Q: What does HISS give for Cu4Sc3 [I4/mmm, #139] (biaxially strained by +1.6% in the (001) plane)?
A: The calculated band gap is 0.00 eV.

When unstrained C2Cr3 (Pnma) is measured, the band gap is 0 eV (metallic, no gap).
Q: What does r2SCAN give for C2Cr3 [Cmcm, #63] (biaxially strained by +1% in the (001) plane)?
A: The calculated band gap is 0.00 eV.

Task: estimate the rev-vdW-DF2 result for MgSSeSn [P6_3mc, #186] (in the CdSnSSe lattice).
Answer: calculated band gap 1.28 eV

Q: What does MS-PBEl give for Cu2BiMnSe4 [I-42m]?
A: The calculated band gap is 0.00 eV.

Task: estimate the HSE06 result for CrO2Sr [P4/mmm, #123] (+2% (100) biaxial strain, out-of-plane dimension fixed).
Answer: calculated band gap 2.09 eV

Q: What does LDA give for ClH3Pb2 [P-3m1, #164]?
A: The calculated band gap is 0.00 eV.

Task: estimate the HSE06 result for Sr3HfTiMnO9 [P3m1].
Answer: calculated band gap 3.45 eV

Task: estimate the PBEsol result for NbO8TaY2 [P2, #3].
Answer: calculated band gap 3.55 eV

Task: estimate the r2SCAN result for Hf3S4Te2 [C2/m].
Answer: calculated band gap 0.00 eV

Task: estimate the TM result for AuIr3Y4 [P4/mmm, #123] (uniaxial ε_[100] = +3%, ε⊥ = 0).
Answer: calculated band gap 0.00 eV

Q: What does HSE06 give for WC-type BRu (-0.8% [11-20] uniaxial strain)?
A: The calculated band gap is 0.00 eV.

Q: What does HSE06 give for B5Bi2P2Sb [R3m, #160] (biaxially strained by -1.2% in the (11-20) plane)?
A: The calculated band gap is 0.53 eV.

Task: estimate the evGW@r²SCAN result for CsKTi2O12I2 [C2] (+2.4% biaxial strain in the (001) plane).
Answer: calculated band gap 5.58 eV

Q: What does HSE06 give for Se5Sn3Te3V [P3m1, #156]?
A: The calculated band gap is 0.00 eV.

Task: estimate the r2SCAN result for TaWMo3 [Cm] (-3.6% biaxial strain in the (001) plane).
Answer: calculated band gap 0.00 eV

Q: What does evGW0@r²SCAN give for wolframite-type O4ScTa [P2/c, #13] (+2.4% [010] uniaxial strain)?
A: The calculated band gap is 6.35 eV.

Task: estimate the HSE06+D3 result for C7H5Bi [Pc, #7].
Answer: calculated band gap 1.99 eV

Experimentally, unstrained Fe2Ge2U (ThCr2Si2 type, I4/mmm) has a band gap of 0 eV (a metal, no gap).
Task: estimate the PBEsol+SOC result for Fe2Ge2U [I4/mmm, #139] (+1% [001] uniaxial strain).
Answer: calculated band gap 0.00 eV

Q: What does DD-PBE0 give for HgMg2Se4Zn [Cm, #8] (-2% [100] uniaxial strain)?
A: The calculated band gap is 2.02 eV.

Q: What does HSEsol give for C5H12N2S [P2_1/c, #14] (P = 1 GPa)?
A: The calculated band gap is 5.05 eV.

Task: estimate the HSE06 result for AgF2H [P6_3/mmc, #194].
Answer: calculated band gap 3.73 eV

Q: What does r²SCANh give for La3CuTiSe7 [P63]?
A: The calculated band gap is 2.27 eV.

Experiment gives unstrained PbS (Fm-3m) a band gap of 0.41 eV (powder, diffuse reflectance).
Task: estimate the GW (G0W0@PBE) result for B1 PbS (+1% (110) biaxial strain, out-of-plane dimension fixed).
Answer: calculated band gap 0.78 eV

Q: What does LDA give for C8H8Br4 [P2_1/c, #14] (P = 1.5 GPa)?
A: The calculated band gap is 3.15 eV.